Compound & Symmetry & Case & experimental value & Functional & Remark & Result \\
\hline
InAlSi (indium aluminum silicide) & F$\bar{4}$3m & - & - & PET-OMat-S (machine-learned potential) & without LO-TO splitting & highest-frequency Γ mode without LO–TO splitting 161 cm-1 \\
AlB2-type NbB2 & P6/mmm & - & - & MS2 & - & mean atomic volume 9 Å^3/atom \\
GePbC$_2$ & P$\bar{4}$m2 & - & - & PET-MAD-S 1.6+D3(BJ) (machine-learned potential) & - & mean atomic volume 15 Å^3/atom \\
chalcopyrite LiGaTe2 & I-42d & - & - & r²SCAN & - & electron effective mass 0.51 m_0 \\
ScAlIn$_2$ intermetallic & P4/mmm & - & - & r²SCAN & - & N(E) within ~0.4 eV of E$_F$ 0.373 states/eV per atom \\
Pd2AuAgSn & P3m1 & - & - & PBE & doubtful: it includes the strain energy of another functional's geometry & formation enthalpy -0.1 eV/atom \\
InBr (indium bromide) & Cmcm & constrained to the InI lattice & - & MS2 & - & electron effective mass 0.28 m_0 \\
Ti$_3$AlGe (titanium aluminum germanide) & Pm$\bar{3}$m & - & - & PET-OMAD-S (machine-learned potential) & - & K$_0$ 92 GPa \\
ordered Ge$_{0.125}$Si$_{0.875}$ & P3m1 & - & - & LDA & - & theoretical smallest direct gap 0.806 eV \\
zinc-blende BeS & F-43m & at 9 GPa & BeS (F-43m) at ambient pressure: band gap = 5.5 eV & GW (G₀W₀@PBE) & - & theoretical energy gap 4.2 eV \\
BaMg4 & I4/mmm & - & - & PBEsol & - & formation enthalpy 0.0 eV/atom \\
γ-TiAl & P4/mmm & at 8 GPa & - & PBE & - & mean atomic volume 15 Å^3/atom \\
AlIn$_2$P$_2$As & I$\bar{4}$m2 & - & - & PBEsol & - & speed of sound (shear waves, polycrystal) 2.740 km s⁻¹; elastic-constant Debye temperature T$_D$ 313.7 K \\
antifluorite Mg$_2$Sn & - & at 1 gigapascals & Mg2Sn (antifluorite, Fm-3m) at ambient pressure: band gap = 0.21 eV (298 K) & revPBE & - & theoretical energy gap 0.0 eV \\
half-Heusler LiZnAs & - & at 8 gigapascals & - & PBEsol & without LO-TO splitting & highest-frequency Γ mode without LO–TO splitting 394 cm-1 \\
cubic perovskite KTaO$_3$ & - & -4.5% strain applied along the [001] axis & unstrained KTaO3 (Pm-3m): smallest direct gap = 4.15 eV (295 K, spectroscopic ellipsometry) & HSE06@PBE & - & theoretical smallest direct gap 4.522 eV \\